{"compound": "antimony telluride", "space_group": "R-3m, rhombohedral", "system": "at 1.5 GPa", "method": "PBE0", "calculated band-gap energy [eV]": 0.00, "expt.": "Sb2Te3 (tetradymite, R-3m) at ambient pressure: band gap 0.3 eV (298 K)"}
{"compound": "GaAl2B3N6", "space_group": "P3m1, trigonal", "system": "+1.5% shear strain between [11-20] and [1-100]", "method": "PBEsol", "effective mass of electrons [m_0]": 0.59}
{"compound": "Ge4S5TeSe2", "space_group": "Cm", "system": "on the lattice of Sn4S5TeSe2", "method": "PBEsol", "⟨dNN⟩ [Å]": 2.508, "average nearest-neighbor distance at the 6-coordinate Ge site [Å]": 2.580}
{"compound": "PbSb2Te4", "system": "isolated sheet", "method": "vdW-DF", "calculated Eg (direct) [eV]": 1.148}
{"compound": "CdZnTe2", "space_group": "P-4m2", "system": "+1.2% biaxial strain in the (110) plane", "method": "PBE", "cell volume per atom [Å³ per atom]": 32.5}
{"compound": "rutile SnO2", "space_group": "P42/mnm", "system": "+1.5% uniaxial strain along [100], other dimensions held", "method": "SevenNet-l3i5 (machine-learned potential)", "lowest optical phonon frequency at Γ (imaginary shown as negative) [cm^-1]": 122.0}
{"compound": "PAsO4", "space_group": "Pnma, orthorhombic", "system": "-0.8% biaxial strain in the (001) plane", "method": "PBE+D3(BJ)", "remark": "without LO-TO splitting", "ω_max(Γ) [cm^-1]": 1213}
{"compound": "Hf3ZrS4Se4", "space_group": "P3m1, trigonal", "system": "+2.4% biaxial strain in the (0001) plane", "method": "HSE06@PBE", "calculated Eg (direct) [eV]": 1.565}
{"compound": "VPbAs2Cl2", "space_group": "P2/m, monoclinic", "system": "at 0.5 GPa", "method": "r2SCAN+rVV10", "N(E) within ~0.2 eV of EF [states/eV per atom]": 0.542, "spin polarization around the Fermi energy [%]": 39.23, "maximum local spin moment [μ_B]": 1.405}
{"compound": "silicon-III", "system": "+2% biaxial strain in the (001) plane", "method": "LDA", "cell volume per atom [Å³ per atom]": 18.4, "expt.": "unstrained Si (Ia-3): volume 18.26 Å³/atom (diffraction)"}
{"compound": "PbAu2Se4", "space_group": "I41/a, tetragonal", "method": "LDA", "cell volume per atom [Å³ per atom]": 23.4}
{"compound": "SrPbSn2O6", "space_group": "I4mm, tetragonal", "method": "optB88-vdW", "remark": "doubtful", "mh* (harmonic average over directions) [m_0]": 1.313}